Calculated properties

According to r²SCAN, ordered In₀.₄Ga₀.₄Al₀.₂As₀.₄P₀.₆ [Cm, no. 8] has a mean interatomic distance between phosphorus and its 4 nearest neighbouring atoms of 2.451 Å and a mean interatomic distance between arsenic and its 4 nearest neighbouring atoms of 2.517 Å. At the PBEsol level, HfMgO₃ [C2/m, no. 12] shows an electron effective mass of 0.40 m_e. According to PBEsol, fluorite-type Sn₂Pt ((110) in-plane biaxial strain of -1.2%) has a lowest zone-center optical phonon frequency (negative if imaginary) of 127.4 1/cm. At the LDA level, YZrO2 [P4/mmm] shows a mean density of states in a window of roughly ±0.2 eV centred on EF of 0.398 states/eV per atom and a ⟨vF⟩ of 6.868 10⁵ m/s. At the GW (G0W0 from r2SCAN) level, ordered Cd₀.₆Zn₀.₄S₀.₂Te₀.₈ [Cm, no. 8] shows a calculated minimum direct energy gap of 1.747 eV. According to MACE-MPA-0 (machine-learned potential), Mo3Rh [Immm] has an enthalpy of formation of 0.09 eV atom⁻¹. At the HSE06 level, HgRb₂F₅ [P4/mmm, no. 123] shows a mean density of states in a window of roughly ±0.2 eV centred on EF of 0.512 states/eV per atom. At the PBE0 level, BiAlZn₂O₆ [R3, no. 146] (-3% biaxial (11-20) strain at constant perpendicular cell length) shows a calculated minimum direct energy gap of 3.480 eV. At the PBEsol level, Ba₂TlKBr₆ [R3, no. 146] shows an enthalpy of formation of -1.93 eV atom⁻¹. According to r2SCAN+rVV10, Ni₂TaTiSi₂ [Amm2, no. 38] has an enthalpy of formation of -0.37 eV atom⁻¹. At the r²SCAN level, PtCu₂Ag [P-6m2, no. 187] shows an elastic tensor component C13 of 104.3 GPa, an elastic tensor component C33 of 257.2 GPa, an elastic tensor component C44 of 38.92 GPa, a VRH Poisson's ratio of 0.346, a speed of sound (longitudinal, polycrystalline) of 4.342 km/s and a transverse sound velocity vt of the polycrystalline aggregate of 2.105 km/s. At the PBEsol level, AuSn2 [R-3m] shows a lowest zone-center optical phonon frequency (negative if imaginary) of 98.97 1/cm. At the revTPSS level, ordered Ba₀.₅Sr₀.₅PdP [P-3m1, no. 164] shows a mean density of states in a window of roughly ±0.2 eV centred on EF of 0.631 states/eV per atom. According to HSE12s, SnPbCdSe₂Te [Imm2, no. 44] (remark: doubtful: the cell and its end members may not have kept one structure) has an energy relative to the composition-weighted average of Pb₂SnSe₂Te and Cd₂SnSe₂Te in their Immm forms of 5.223 meV atom⁻¹. At the r²SCAN level, B₄PAs₂Sb [Pmm2, no. 25] ((100) in-plane biaxial strain of +0.5%) shows a distance from phosphorus to the furthest atom in its first coordination sphere of 2.029 Å and a lattice strain Δd/d0 of the (100) planes of -0.132 %. At the PBEsol+DMFT level, Ti2N [R-3m] shows a largest screened d-shell local moment in the paramagnetic phase of 0.129 μ_B, a largest instantaneous d-electron local moment of 1.555 μ_B and a quasiparticle mass enhancement 1/Z of 1.204. According to PBEsol, ordered ScGa₀.₅Al₁.₅ [Pmm2, no. 25] (remark: without LO-TO splitting) has a highest phonon wavenumber at q = 0 (without LO–TO splitting) of 402 1/cm. According to r2SCAN+D3(BJ), GaTlSSe [P6₃mc, no. 186] ((0001) in-plane biaxial strain of +3.6%) has a mean atomic volume of 26.9 A^3/atom. At the PBEsol level, Zn₂PtRhTi₂ [P-6m2, no. 187] shows an enthalpy of formation of -0.60 eV atom⁻¹. At the r²SCAN level, Pt₂ZrMgSr [I-4m2, no. 119] (remark: without LO-TO splitting) shows a highest phonon wavenumber at q = 0 (without LO–TO splitting) of 296 1/cm. According to r2SCAN+rVV10, ordered Si₀.₅Ge₀.₅SSe [P-3m1, no. 164] has a mean atomic volume of 20.7 A^3/atom. According to vdW-DF, HfTi₃CN₃ [I4mm, no. 107] (remark: doubtful: it includes the strain energy of another functional's geometry) has an enthalpy of formation of -1.70 eV atom⁻¹. At the HSE06 level, cubic perovskite FeSrO₃ [Pm-3m, no. 221] ((110) in-plane biaxial strain of -1.5%) shows a magnetization M of 0.80 μB/atom. In the lab, unstrained FeSrO3 (Pm-3m) shows a saturation moment per atom of 0.7 μB (in a saturating field, 4 K, pulsed-field magnetization along [111]). At the SevenNet-l3i5 (machine-learned potential) level, Cu₆TeSe₆ [R-3m, no. 166] shows a compression modulus of 39 GPa.